Simulation summary

At the WC level, CsRbMn2Br6 in P-6m2 (remark: not the ground state) shows a volume of 31 Å³/atom.

According to DFT-PBEsol, Ba2SrAl2SnO9 in P-3m1 has a volume of 12 Å³/atom.

According to DFT-PBEsol, ScHfZr6 in Amm2 has a volume of 22 Å³/atom.

At the DFT-r2SCAN level, Sr4AlIn3 in Pm shows a volume of 36 Å³/atom.

According to r2SCAN+rVV10, SnHfBr6 in C2/m has a volume of 33 Å³/atom.

According to DFT-r2SCAN, Co3Al4 in R-3m has a volume of 13 Å³/atom.

According to DFT-PBEsol, hexagonal zinc sulphide has a volume of 19 Å³/atom. Measurements on ZnS (P63mc) find a volume of 19.81 Å³/atom (diffraction).

According to DFT-HSE06, MgCdHf2Pt3 in Pm has a volume of 19 Å³/atom.

At the DFT-PBEsol level, VW4Si3 in I4/mcm shows a volume of 14 Å³/atom.

According to DFT-r2SCAN, Al3InGe4O14 in R-3m has a volume of 10 Å³/atom.

According to DFT-PBEsol, Mo4InGeC2 in P-6m2 has a volume of 14 Å³/atom.

According to rVV10, InGeTe3 in P-31m has a volume of 33 Å³/atom.